1. alarsite (AlAsO4), (0001) biaxial strain, ε = +1%: PET-OMat-S (machine-learned potential) energy relative to the unstrained cell 0.530 meV/atom, mean in-plane stress, positive in tension 0.587 GPa
2. tetragonal cesium silver gallium chloride (Cs2AgGaCl6) [P4/mmm, no. 123]: DFT-PBE density of states within about 0.2 eV of the Fermi level 0.112 states/eV per atom
3. HfRh3 [Pm-3m], -1.2% biaxial strain in the (001) plane: AM05 volume 14.4 Å³/atom; vs lab value: unstrained HfRh3 (Pm-3m): volume 14.96 Å³/atom (diffraction)
4. monoclinic GeSi5N8 [Pm, no. 6], +1.5% uniaxial strain parallel to [010]: DFT-PBE lattice constant a 7.699 Å, lattice constant b 3.000 Å, lattice constant c 7.723 Å, density 3.486 g/cm³, mean distance to the nearest neighbour 1.752 Å, shortest distance from Si to its first shell of neighbours 1.726 Å
5. cubic rubidium bromide (RbBr) [Pm-3m, no. 221], (001) biaxial strain, ε = -1%: DFT (LDA) density 4.463 g/cm³, mean distance to the nearest neighbour 3.419 Å, shortest distance from Rb to its first shell of neighbours 3.419 Å, longest distance from Rb to its first shell of neighbours 3.419 Å, strain normal to the (001) plane 0.550 %; vs lab value: unstrained RbBr (face-centred cubic, Fm-3m): density 3.35 g/cm³
6. trigonal TiSi3C4 [P3m1, no. 156]: MACE-MPA-0 (machine-learned potential) volume 11.3 Å³/atom
7. tetragonal indium scandium nitride (InScN2) [P-4m2, no. 115]: DFT-PBEsol static permittivity 12.3
8. ScNbN2O [Cmmm], -1% uniaxial strain along [010]: PET-OMAD-S (machine-learned potential) volume 16.0 Å³/atom
9. orthorhombic scandium gallium nitride (Sc6GaN7) [Immm, no. 71], (001) biaxial strain, ε = +0.5%: DFT-PBEsol energy relative to the unstrained cell 0.741 meV/atom, mean in-plane stress, positive in tension 2.377 GPa
10. cubic thallium chloride (TlCl) [Fm-3m, no. 225], +1.5% uniaxial strain parallel to [001]: DFT-PBEsol calculated band gap 2.44 eV; vs lab value: unstrained TlCl (cubic, Pm-3m): band gap 3.2 eV
11. rhombohedral scandium gallium oxide (ScGaO3) [R32, no. 155]: DFT-PBEsol density 5.093 g/cm³, mean distance to the nearest neighbour 1.990 Å, lattice constant a 5.141 Å, lattice constant c 13.90 Å, mean distance from the Ga site to its 6 nearest neighbours 2.023 Å
12. tetragonal Zr2TiSiO8 [I-4m2, no. 119], +2% (001) biaxial strain, out-of-plane dimension fixed: MACE-MPA-0 (machine-learned potential) energy relative to the unstrained cell 11.27 meV/atom, mean in-plane stress, positive in tension 7.048 GPa
13. monoclinic In2SeS [C2/m, no. 12]: PET-OMat-S+D3(BJ) (machine-learned potential) energy relative to the Pm order 2.983 meV/atom
14. monoclinic zirconium platinum nickel silicide (ZrPtNi2Si4) [Pm, no. 6], +4.5% shear deformation between [010] and [001]: optB88-vdW density of states within about 0.2 eV of the Fermi level 0.392 states/eV per atom
15. tetragonal hafnium zirconium oxide (HfZrO4) [P-4m2, no. 115], (001) biaxial strain, ε = -1%: DFT-PBEsol energy relative to the unstrained cell 4.403 meV/atom, mean in-plane stress, positive in tension -6.125 GPa
16. ZrSnSe3Te, sheet: DFT (LDA) (remark: without LO-TO splitting) top optical phonon 253 cm-1
17. trigonal tin silicide (SnSi5) [P3m1, no. 156]: MACE-MPA-0 (machine-learned potential) volume 22.8 Å³/atom
18. monoclinic SnSi5C6 [Cm, no. 8], (001) biaxial strain, ε = -2.4%: DFT-r2SCAN volume 10.8 Å³/atom
19. VFeO2F2 [Pmc21]: PBE+U net moment 0.50 μB/atom
20. orthorhombic ZrTeO4 [Cmmm, no. 65]: DFT-PBEsol energy of formation -2.19 eV/atom
21. rhombohedral CdHgAsBr [R3m, no. 160], -3.6% uniaxial strain parallel to [0001]: DFT-PBEsol volume 30.2 Å³/atom
22. WMoS2Se2 [Pm], +2% biaxial strain in the (001) plane, other dimensions held: GFN1-xTB (tight binding) mean electron mass 0.88 m_e
23. wurtzite CuBr: PBE0 calculated smallest direct gap 2.051 eV; vs lab value: CuBr (zinc blende, F-43m): band gap 2.91 eV (300 K)
24. W2SnS5Se, atomically thin sheet: DFT-PBE (remark: doubtful) ionization energy 5.59 eV